Calculated properties

Crystal & Space group & Case & Method & Result & lab value \\
\hline
Rb$_{3}$Li$_{2}$Sn$_{9}$ & Immm & - & r²SCAN & bulk modulus B 27 GPa & - \\
arsenopyrite-type RhP2 & P21/c & - & Boltzmann equation in r2SCAN & off-diagonal share of the lattice thermal conductivity at 300 K from r2SCAN Boltzmann transport 0.21 %; max-to-min anisotropy ratio of the phonon thermal conductivity at 300 K from r²SCAN BTE calculations 1.18; lowest principal lattice thermal conductivity at 300 K from the phonon Boltzmann equation with r2SCAN force constants 39.26 W/mK; average phonon linewidth-to-frequency ratio at 300 K from the Boltzmann transport equation with r2SCAN 0.26 %; isotropic average of the lattice thermal conductivity at 300 K at the r2SCAN level 43.5 W/mK & - \\
MgIn$_{2}$S$_{4}$ (magnesium indium sulfide) & Imma & - & r2SCAN+rVV10 & rigidity modulus 29 GPa; Young's modulus E 77 GPa & - \\
Ce$_{2}$In$_{3}$Ge$_{3}$ & P1 & - & r²SCAN & D$_{calc}$ 6.91 g/cm3; ΔE vs. competing phases 96 meV atom⁻¹; E$_{coh}$ per atom 3.79 eV per atom; DOS at the Fermi level 0.44 per eV per atom & - \\
Fe$_{3}$Ge$_{2}$ & R$\bar{3}$m & - & r²SCAN & maximum local moment m$_{max}$ 2.46 μ_B; net magnetization 0.00 T; Fermi-level spin polarization magnitude 0.00 %; energy of the lowest non-ferromagnetic order relative to the ferromagnetic state -7 meV per magnetic atom & Fe1.5Ge (alloy, Ni2In type, P63/mmc): saturation moment per atom = 0.84 μB \\
In$_{2}$Te$_{2}$Se & Cc & - & AMSET without the carriers' screening of phonons (r2SCAN's bands fitted to HSE06's, with spin-orbit coupling) & fraction of hole scattering due to polar phonons in the pure crystal at 600 K 93 %; p-type power factor anisotropy at 600 K (AMSET, best-axis peak over worst-axis value at the same doping) 1.6; peak thermoelectric power factor (PF) for holes along the most favorable axis calculated with AMSET at 600 K 8.0 μW/(cm K²); AMSET electrical conductivity at 600 K for a hole concentration of 10¹⁹ cm⁻³ 19 S/cm; AMSET-calculated mobility at 600 K for a hole concentration of 10¹⁹ cm⁻³ 12 cm²/(V s) & - \\
LaBiO$_{4}$ & C2/c & - & HSE & computed E$_{g}$^dir 2.47 eV; computed energy gap including spin-orbit interaction 2.49 eV & - \\
ordered CuGaSe$_{1.5}$S$_{0.5}$ & C2 & - & r2SCAN's bands fitted to HSE06's (with spin-orbit coupling) & E$_{g}$ of the adopted band structure in HSE06 with spin-orbit interaction 1.57 eV & - \\
chalcopyrite CuGaTe2 & I-42d & - & r²SCAN & κ$_{L}$ along a at 300 K (BTE, r2SCAN) 11.86 W/mK; BTE-calculated b-direction phonon thermal conductivity κ$_{ph}$ at 300 K in r2SCAN 11.86 W/mK; phonon thermal conductivity along the c axis at 300 K from r2SCAN Boltzmann transport calculations 11.88 W/mK; κ-weighted median phonon MFP (r2SCAN, BTE, 300 K) 175.9 nm; direction-averaged phonon thermal conductivity of the isotopically pure crystal at 300 K from the Boltzmann transport equation with r2SCAN 12.11 W/mK; relative weight of four-phonon processes in the scattering of heat-conducting phonons at 300 K (r2SCAN Boltzmann transport) 14.9 % & thermal conductivity = 0.064 W/(cm K) (chalcopyrite) \\
Cu11V6O26 & P-1 & - & Meep, on r2SCAN+U with the gap of HSE06 & polarization extinction ratio (PER) of the wire grid at 365 nm 2.0 dB; wire-grid transmittance T at λ = 365 nm 93 % & - \\
KAl2Ge2 & I4/mmm & - & r²SCAN & magnetization M 0.00 Bohr magnetons per atom & - \\
Sc$_{2}$Ti$_{3}$Si$_{4}$ & P2$_{1}$/c & (30$\bar{2}$) facet & r²SCAN & E$_{vac}$ − E$_{F}$ 3.87 eV & - \\
Li2CoO2 & P-3m1 & - & Boltzmann equation in r2SCAN+U & wave-like tunneling fraction of the lattice thermal conductivity at 300 K from the Boltzmann transport equation with r2SCAN+U 3.74 %; r2SCAN+U BTE mode-averaged phonon linewidth normalized by frequency at 300 K 2.45 % & - \\
Mg$_{3}$FeO$_{4}$ & Pm$\bar{3}$m & - & r2SCAN+U & D$_{calc}$ 4.18 g/cm3; ΔE vs. competing phases 19 meV atom⁻¹ & - \\
rock-salt nickel(II) oxide & - & - & r2SCANh & computed E$_{g}$^dir 4.38 eV; D$_{calc}$ 6.88 g/cm3; ΔE vs. competing phases -117 meV atom⁻¹ & density = 6.72 g/cm³ (298 K); NiO (R-3m): band gap = 4.0 eV (powder, O K-edge x-ray emission and absorption) \\
Ge7Si25 & P1 & (001) surface & r²SCAN & surface energy γ 1.38 J m-2 & - \\